| Formula | Symmetry | Case | experiment | Theory | Remark | DFT energy gap at the PBEsol level [eV] |
|---|---|---|---|---|---|---|
| orthorhombic BaIn2 | Imma, orthorhombic | compare: elements | - | PBEsol | - | 0.00 |
| cubic Mo3Re2C | P4132, cubic | compare: mixture | - | PBEsol | - | 0.00 |
| hexagonal DyPdTl | P-62m, hexagonal | compare: elements | - | PBEsol | 4f levels left out | 0.00 |
| rocksalt hafnium nitride | Fm-3m, cubic | compare: structure | band gap 0 eV (a metal, no gap) | PBEsol | - | 0.00 |